Simulation summary

Within PBE+D3(BJ), HfZrTaSe$_6$ (space group P312, no. 149) is found to have an a of 6.266 Å, a c of 6.070 Å, a D$_{calc}$ of 7.438 g/cm^3, a ⟨d$_{NN}$⟩ of 2.621 Å and an average interlayer spacing of 6.070 Å.

Within DFT-PBE, HgZnSTe (space group R3m) is found to have an a of 4.289 Å and a c of 42.49 Å.

A Hf-for-Zr substitution in ZrTiCoSi$_2$ (space group I$\bar{4}$m2, no. 119) (1/5 substitution) was studied in DFT-PBEsol, where its a equals 3.756 Å, its c equals 10.58 Å, its ⟨d$_{NN}$⟩ (dopant site, 16-fold coordination) equals 3.065 Å and its relative change in volume per atom equals -0.233 %.

Within DFT-PBEsol, a substitutional Au dopant (site 2 of 2) in 4H hexagonal metallic silver (6.25% Au doping) is found to have an a of 2.868 Å, a c of 9.367 Å, a ⟨d$_{NN}$⟩ (dopant site, 12-fold coordination) of 2.869 Å and a relative change in volume per atom of 0.064 %.

Within DFT-PBE, Ti$_4$Mo$_2$AlSn (space group R$\bar{3}$m, no. 166) is found to have an a of 4.542 Å and a c of 22.32 Å.

CoNiB$_2$ (space group Pmc2$_1$, no. 26) was studied in DFT-PBE, where its a equals 2.985 Å, its lattice parameter b equals 3.913 Å, its c equals 5.434 Å, its D$_{calc}$ equals 7.286 g/cm^3, its ⟨d$_{NN}$⟩ equals 1.950 Å and its shortest interatomic distance equals 1.798 Å.

Within PBE+D3(BJ), NbMoSe$_3$Te (space group P3m1, no. 156) is found to have an a of 3.389 Å, a c of 12.92 Å, a D$_{calc}$ of 7.150 g/cm^3, a ⟨d$_{NN}$⟩ of 2.592 Å and an avg. distance from Te to its 3 NNs of 2.772 Å.

An As-for-C substitution (site 2 of 5) in Ta$_2$Si$_3$C$_5$ (space group Cm, no. 8) (1/15 substitution) was studied in DFT-PBE, where its a equals 5.603 Å, its lattice parameter b equals 3.235 Å, its c equals 13.95 Å, its ⟨d$_{NN}$⟩ (dopant site, 4-fold coordination) equals 2.392 Å and its relative change in volume per atom equals 4.053 %.

Within DFT-PBEsol, a Zr-for-Ti substitution (site 2 of 3) in Ti$_3$WAl$_8$ (space group Amm2, no. 38) (1/9 substitution) is found to have an a of 7.908 Å, a lattice parameter b of 3.904 Å, a c of 12.07 Å, a ⟨d$_{NN}$⟩ (dopant site, 12-fold coordination) of 2.855 Å and a relative change in volume per atom of 1.263 %.

Within DFT-PBEsol, SnMgO$_2$ (space group P2$_1$/m, no. 11) is found to have an a of 4.979 Å, a lattice parameter b of 3.516 Å, a c of 7.459 Å, a D$_{calc}$ of 4.571 g/cm^3, a ⟨d$_{NN}$⟩ of 2.035 Å and a β (conventional cell) of 103.1 degrees.

F substituting for N (next to 6 Zr) in Hf3Zr4N7 (space group P-1) (1 in 14) was studied in DFT (r2SCAN), where its a equals 3.228 Å, its lattice parameter b equals 7.231 Å, its c equals 7.957 Å, its ⟨d$_{NN}$⟩ (dopant site, 6-fold coordination) equals 2.447 Å and its relative change in volume per atom equals 1.048 %.

WMoN (space group R3m, no. 160) was studied in DFT-PBEsol, where its a equals 2.875 Å, its c equals 14.91 Å, its D$_{calc}$ equals 13.71 g/cm^3, its ⟨d$_{NN}$⟩ equals 2.141 Å and its shortest interatomic distance equals 2.141 Å.

zinc-blende ZnO was studied in DFT-PBEsol, where its a equals 4.559 Å, its D$_{calc}$ equals 5.704 g/cm^3, its ⟨d$_{NN}$⟩ equals 1.974 Å and its avg. distance from Zn to its 4 NNs equals 1.974 Å. In experiments on it, a = 4.47 Å (zinc-blende). In experiments on ZnO (hexagonal (6mm), P63mc), the density is 5.68 g/cm³ (single crystal).

Within DFT-PBEsol, α-Cs3Sb2Cl9 (space group P321) is found to have an a of 7.542 Å and a c of 9.235 Å. Measurements on it find a = 7.633, c = 9.345 Å (diffraction).

Within DFT-PBEsol, MnFePtNi5 (space group P4/mmm) is found to have an a of 3.587 Å and a c of 7.103 Å.

Within DFT (r2SCAN), a Ge-for-Sn substitution in SnSb$_2$Se$_2$Te$_2$ (space group R$\bar{3}$m, no. 166) (1/4 substitution) is found to have an a of 4.236 Å, a c of 38.29 Å, a ⟨d$_{NN}$⟩ (dopant site, 6-fold coordination) of 2.858 Å and a relative change in volume per atom of -1.060 %.